LiZnPS4 (space group I-4), at 1.5 GPa / GGA-PBEsol / theoretical bandgap 2.52 eV; vs observed: LiZnPS4 (I-4) at ambient pressure: optical gap = 3.38 eV (at an unstated temperature)
Ni3Si (space group Pm-3m), at 6 GPa / GGA-PBE / theoretical bandgap 0.00 eV; vs observed: Ni3Si (Pm-3m) at ambient pressure: band gap = 0 eV (metallic, no gap)
rhombohedral GeTe, +0.75% biaxial strain in the (0001) plane / GGA-PBE / theoretical bandgap 0.55 eV; vs observed: unstrained GeTe (R3m): optical gap = 0.5 eV
B1 PbS / GW (G₀W₀@PBE) / theoretical bandgap 0.61 eV; vs observed: band gap = 0.41 eV (cubic, 298 K)
AlBAs$_2$ (space group P$\bar{4}$m2) / PBE+D3(BJ) / theoretical bandgap 0.68 eV
GeSi$_3$ (space group P$\bar{4}$m2) / DFT-LDA / theoretical bandgap 0.23 eV
ScGaPAs (space group P3m1) / PW91 / theoretical bandgap 0.88 eV
Ti$_4$CN$_3$ (space group P4/mmm) / r²SCAN / theoretical bandgap 0.00 eV
cubic ZnSe, -2.4% biaxial strain in the (001) plane / HSE06@PBE / theoretical bandgap 2.40 eV; vs observed: unstrained ZnSe (F-43m): band gap = 2.6 eV (0 K)
zinc-blende GaSb (space group F-43m), +2% biaxial strain in the (110) plane / PBE+SOC / theoretical bandgap 0.00 eV; vs observed: unstrained GaSb (sphalerite, F-43m): band gap = 0.72 eV
zinc-blende InP (space group F$\bar{4}$3m), at 4 GPa / HSE / theoretical bandgap 1.81 eV; vs observed: InP (F-43m) at ambient pressure: band gap = 1.3 eV (300 K)
SrSi2 (space group I41/amd), on the lattice of LaSi2 / GGA-PBEsol / theoretical bandgap 0.00 eV; vs observed: unstrained SrSi2 (SrSi2 type, P4332): band gap = 0.04 eV (thermal gap from carrier density at 180-300 K, Hall carrier density)
wurtzite InN (space group P63mc), +2.4% biaxial strain in the (0001) plane / PBE0 (remark: doubtful: the step to a band edge, which was taken from another method's bands, may not hold here) / theoretical bandgap 1.22 eV; vs observed: unstrained InN (P63mc): band gap = 0.7 eV (photoluminescence)
2H-SiC (space group P6$_3$mc), +2.4% uniaxial strain along [0001] / GW (G₀W₀@PBE) / theoretical bandgap 2.97 eV; vs observed: unstrained SiC (2H, P63mc): band gap = 3.33 eV
Ti$_2$NbB$_6$ (space group R$\bar{3}$m) / GGA-PBEsol / theoretical bandgap 0.00 eV
ZnO (space group F-43m), +0.75% biaxial strain in the (001) plane / HSE / theoretical bandgap 2.35 eV; vs observed: unstrained ZnO (zinc blende, F-43m): band gap = 3.27 eV
Sc$_2$InN$_3$ (space group I4/mmm), +1.5% biaxial strain in the (001) plane, other dimensions held / PBE0 / theoretical bandgap 2.36 eV
YB$_6$ (space group Pm$\bar{3}$m) / GGA-PBEsol / theoretical bandgap 0.00 eV
cubic perovskite KMgF$_3$ / GGA-PBEsol / theoretical bandgap 7.13 eV
ScAlN2 (space group P4/mmm), +3.6% uniaxial strain along [110], other dimensions held / B3LYP / theoretical bandgap 2.34 eV
TiSiO$_4$ (space group I$\bar{4}$m2), -1.2% uniaxial strain along [110] / GGA-PBEsol / theoretical bandgap 2.13 eV
zinc-blende CdTe (space group F-43m) / WC / theoretical bandgap 0.61 eV; vs observed: band gap = 1.5 eV (bulk)
MgZnSSe (space group P3m1), -1% biaxial strain in the (0001) plane / PBE0@PBE / theoretical bandgap 3.48 eV
InAl$_2$N$_3$ (space group P$\bar{3}$m1), on the lattice of GaAl2N3 / PBE0@PBE / theoretical bandgap 5.49 eV